Calculated properties

Within PBEsol, BiIn2 (Fm-3m) is found to have an atomic volume of 33.3 A^3/atom.

Within PET-OMAD-S (machine-learned potential), α-cristobalite GeO$_{2}$ is found to have an atomic volume of 14.8 A^3/atom. In experiments on GeO2 (P42/mnm), the volume is 9.21 Å³/atom (diffraction).

Within PBE, indium gallium arsenide (InGa$_{2}$As$_{3}$) (I-4m2) is found to have an atomic volume of 25.7 A^3/atom.

calcium beryllium phosphide (CaBe$_{2}$P$_{2}$) (P-3m1) was studied in optB88-vdW, where its atomic volume equals 16.0 A^3/atom.